Heusler Pd2HfGa by PBE+D3 → heat of formation -0.74 eV atom⁻¹
monoclinic Na2Ti6O13 (disodium hexatitanate) (#12) by revPBE → heat of formation -2.76 eV atom⁻¹; vs measured: formation enthalpy -6320 kJ/mol, or -3.12 eV/atom (powder, 298.15 K, hydrofluoric acid solution calorimetry)
calcite-type gallium orthoborate by r2SCANh → heat of formation -2.37 eV atom⁻¹
tetragonal Nb5Ge3 by PBE0 → heat of formation -0.64 eV atom⁻¹
KAg11V4O16 (Pbca) by LDA → heat of formation -1.36 eV atom⁻¹
beta-lithium aluminide (#227) by PET-MAD (a learned potential that was trained on r2SCAN), at its own relaxed structure and not DFT's → heat of formation -0.19 eV atom⁻¹; vs measured: formation enthalpy -48.6 kJ/mol (experimental value quoted from Barin's thermochemical tables)
argyrodite Ag8GeS6 by LDA (remark: it relaxed far from the starting structure) → heat of formation -0.13 eV atom⁻¹; vs measured: formation enthalpy -0.199 eV per atom (at 298 K, by electromotive force measurements)
triclinic NbI5 (niobium(V) iodide) (#2) by rev-vdW-DF2 → heat of formation -0.43 eV atom⁻¹; vs measured: NbI5 (phase not stated): formation enthalpy -268.6 kJ/mol (298 K)
orthorhombic YFO by r2SCAN → heat of formation -2.82 eV atom⁻¹
tetragonal Hf2Au intermetallic (#139) by r2SCAN-L → heat of formation -0.40 eV atom⁻¹
orthorhombic Cu3SbSe3 (#62) by BEEF-vdW → heat of formation -0.14 eV atom⁻¹; vs measured: formation enthalpy -164 kJ/mol, or -0.243 eV per atom (at 298 K, by electromotive force measurements)
orthorhombic potassium niobium sulfide K4Nb2S11 (#29) by r2SCAN+D4 → heat of formation -1.08 eV atom⁻¹
rhombohedral VCl3 (vanadium trichloride) (#148) by MS2 → heat of formation -1.55 eV atom⁻¹; vs measured: formation enthalpy -580.8 kJ/mol (298 K, standard value quoted from the CRC Handbook)
mohite (dicopper tin trisulfide) by revPBE → heat of formation -0.28 eV atom⁻¹; vs measured: formation enthalpy -264 kJ/mol (from its formation enthalpy from sulphides)
monoclinic CoPS3 (cobalt thiophosphate) (#12) by r2SCAN0 → heat of formation -0.66 eV atom⁻¹
Ni2TiAl (Fm-3m) by optB86b-vdW → heat of formation -0.64 eV atom⁻¹
monoclinic TaCl5 (tantalum(V) chloride) (#12) by r2SCAN+D3 → heat of formation -1.64 eV atom⁻¹; vs measured: formation enthalpy -1.484 eV/atom (monoclinic, 298 K)
monoclinic Gd(NO3)(OH)2 (#4) by rVV10 → heat of formation -1.61 eV atom⁻¹
CaO (burnt lime) by rev-vdW-DF2 → heat of formation -3.19 eV atom⁻¹; vs measured: formation enthalpy -635.09 kJ/mol (lime, 298 K, calorimetry)
cubic LiI (lithium iodide) (#225) by PBEsol → heat of formation -1.22 eV atom⁻¹; vs measured: formation enthalpy -270.3 kJ/mol, or -1.401 eV/atom (cubic, 298 K)
rock-salt silver monochloride by HSE06 → heat of formation -0.60 eV atom⁻¹; vs measured: formation enthalpy -127 kJ/mol (298.15 K)
Heusler Ni2NbGa (Fm-3m) by LAK → heat of formation -0.29 eV atom⁻¹
orthorhombic CsSmGeSe4 (#19) by PBEsol → heat of formation -1.16 eV atom⁻¹
CsLaP4O12 (P21) by PBE → heat of formation -2.46 eV atom⁻¹